r2SCAN meta-GGA run on tantalum niobium carbide (Ta4NbC4) (space group I4/m), Cu in dilute solid solution finished: Cu solution energy E_sol = 2.04 eV, enthalpy of solution of Cu at saturation = 2.04 eV, ΔV_rel(Cu) = 0.0 Å^3, excess of the dissolution enthalpy at saturation over its element-referenced value = 0.00 eV
r2SCAN meta-GGA run on La3Tb intermetallic (space group I4/mmm), (112) slab finished: E_vac − EF = 3.19 eV
an optimally tuned hybrid (PBE-based) run on yttrium copper sulfide (YCu3S3) (space group R-3) finished: tuned SR EXX fraction = 24.0 %, spatial spread of the Wannier orbital on which the hybrid functional is tuned = 2.85 Å²
r2SCAN meta-GGA run on W2C (space group Pbcn), interstitial N finished: interstitial nitrogen binding energy = -1.29 eV, change in cell volume induced by one extra nitrogen atom = 4.0 Å^3, difference in total cell magnetic moment (with minus without one interstitial N atom) = 0.00 Bohr magnetons
r2SCAN meta-GGA run on Ta24Al6C18Cl (space group P-62m), ISPIN = 1 finished: D_calc = 12.57 g/cm3, cohesive energy = 7.72 eV per atom, DOS at EF = 0.322 per eV per atom
r2SCAN meta-GGA run on Ba2TiVS6 (space group P-3m1) finished: formation energy from the elements = -1.78 eV per atom
a fit to the RPA's screening (on r²SCAN's bands) run on InGeTe3 (space group R-3) finished: screening parameter μ = 1.14 Å⁻¹
r2SCAN meta-GGA run on TaPd2 intermetallic (space group Immm), (013) slab finished: E_vac − EF = 4.69 eV
HSE06 hybrid DFT run on ordered Mg0.8Cd0.2S (space group R3m) finished: calculated VBM–CBM gap = 3.34 eV
HSE06 with spin-orbit coupling where it matters, averaged at 300 K, over all directions run on Ag2ZnSnSeS3 (space group Cm) finished: direction-averaged hole mass from HSE06 = 0.67 m0
HSE06 hybrid DFT run on ZnGa2GeN4 (space group Pmn21) finished: calculated VBM–CBM gap = 3.27 eV; vs measured: ZnGa2GeN4 (alloy, P63mc): band gap 3.02 eV
the study of a defect (r²SCAN, against HSE06's band edges) run on strontium calcium zinc arsenide (SrCaZn2As3) (space group C2/m), Li at an interstitial site finished: E_f(defect) at EF = (EV + EC)/2 for the most favorable chemical potentials = 0.60 eV, interstitial formation energy at mid-gap (elemental reference) = -0.51 eV